Within DFT (PBE), BaSrTe2O6 (Pm, monoclinic) (remark: doubtful) is found to have a hole effective mass (harmonic mean over directions) of 0.633 m_e.

A 2D form of ordered AlTe0.5Se0.5 was studied in DFT (PBE) (remark: doubtful), where its electron affinity χ equals 3.62 eV.

elpasolite Rb2NaYF6 (Fm-3m) was studied in GW (G0W0@PBE), where its theoretical bandgap equals 9.96 eV.

CaCdSn2 (Amm2, orthorhombic) was studied in RPBE+SOC, where its D(E) averaged from about 0.2 eV below to about 0.2 eV above EF equals 0.393 states/eV per atom and its average vF equals 6.684 10⁵ m/s.

Within DFT (r2SCAN), LaNi2VO7 (Pmmn) is found to have a largest atomic spin magnetic moment of 1.780 Bohr magnetons.

A 2D form of ordered Ge0.5Sn0.5Se2 was studied in PW91, where its electron affinity χ equals 5.51 eV.

Within rev-vdW-DF2, TiMoSeTe3 (P3m1, trigonal) is found to have a D(E) averaged from about 0.2 eV below to about 0.2 eV above EF of 0.356 states/eV per atom.

Within DFT (PBEsol), ErGa2 (P6/mmm, hexagonal) (+1% biaxial strain parallel to (10-10)) is found to have a c-axis lattice parameter of 3.563 Å, a mass per unit volume of 8.604 g/cm³, a mean distance to the closest neighbouring atom of 2.702 Å, a shortest bond length from Ga to its first coordination sphere of 2.515 Å, a d_max from Ga to its first coordination shell of 2.536 Å and a lattice strain Δd/d0 of the (10-10) planes of -0.500 %. When unstrained ErGa2 (P6/mmm) is measured, a = 4.18, c = 4.016 Å (diffraction).

Within rVV10, zincblende aluminium nitride is found to have a volume per atom of 10.8 Å^3/atom. Measurements on AlN (P63mc) find a volume of 10.43 Å³/atom (diffraction).

dinickel orthosilicate (Ni2SiO4) (Fd-3m, cubic) (AFM, alternating (001) planes) was studied in DFT (PBE), where its theoretical bandgap equals 0.97 eV.

Within rev-vdW-DF2, Ca3SO6 (P2_1/m, monoclinic) is found to have a ΔHf of -2.63 eV/atom.

GaAlSbAs (R3m, rhombohedral) was studied in DFT (r2SCAN) (remark: doubtful), where its electron effective mass equals 0.22 m_e.

Within TPSS, cubic strontium tin oxide (Pm-3m, cubic) (+1% [111] uniaxial strain) is found to have a theoretical bandgap of 1.32 eV. Experimentally, unstrained SrSnO3 (perovskite, Pnma) has an optical gap of 4.06 eV.

ScInO3 (R3c, rhombohedral) was studied in DFT (PBEsol), where its Voigt–Reuss–Hill shear modulus equals 70.42 GPa, its Young's modulus (Voigt–Reuss–Hill average) equals 186.3 GPa, its stiffness matrix element C11 equals 294.0 GPa, its stiffness matrix element C12 equals 153.8 GPa and its stiffness matrix element C13 equals 119.0 GPa.

CoAsP (P2_1, monoclinic) (-3.6% biaxial strain parallel to (001)) was studied in DFT (PBE) (remark: doubtful), where its mean in-plane stress (negative in compression) equals -13.90 GPa.

CaMgCr4O8 (Pmmn) was studied in PBE+U, where its magnetization M equals 0.00 μB/atom.

Within GW (G0W0@PBEsol), Al2ScInN4 (P2/m, monoclinic) (+2.4% [001] uniaxial strain, lateral dimensions fixed) is found to have a theoretical bandgap of 2.73 eV.

LiRu3S6 (P-3m1, trigonal) was studied in RPBE, where its D(E) averaged from about 0.2 eV below to about 0.2 eV above EF equals 1.113 states/eV per atom, its spin polarization around the Fermi energy equals -8.21 % and its largest atomic spin magnetic moment equals 0.332 Bohr magnetons.

Within DFT (LDA), CrVO4-type iron orthovanadate is found to have a largest atomic spin magnetic moment of 3.345 Bohr magnetons. As measured, FeVO4 (P-1) has an ordered moment of 4.51 μB (for Fe, the largest of three sites, along the ellipse's major axis, at 2 K, by neutron diffraction).

lead(II) zirconate (PbZrO3) (Pnma, orthorhombic) (+2% [010] uniaxial strain) was studied in DFT (PBEsol), where its elastic strain energy equals 2.921 meV/atom and its uniaxial normal stress (compression negative) equals 3.535 GPa.

NiCu (Pm-3m, cubic) was studied in PET-OMat-S (machine-learned potential), where its volume per atom equals 11.2 Å^3/atom.

NaCrSe2 (R-3m, rhombohedral) (+1.5% [1-100] uniaxial strain, lateral dimensions fixed) was studied in DFT (PBEsol) (remark: doubtful), where its electron effective mass equals 0.37 m_e.

Ba5NiSn3O12 (P31m) was studied in DFT (r2SCAN), where its largest atomic spin magnetic moment equals 1.540 Bohr magnetons.

Within r²SCAN+rVV10, Pb3S2Te (I4/mmm, tetragonal) is found to have a theoretical bandgap of 0.40 eV.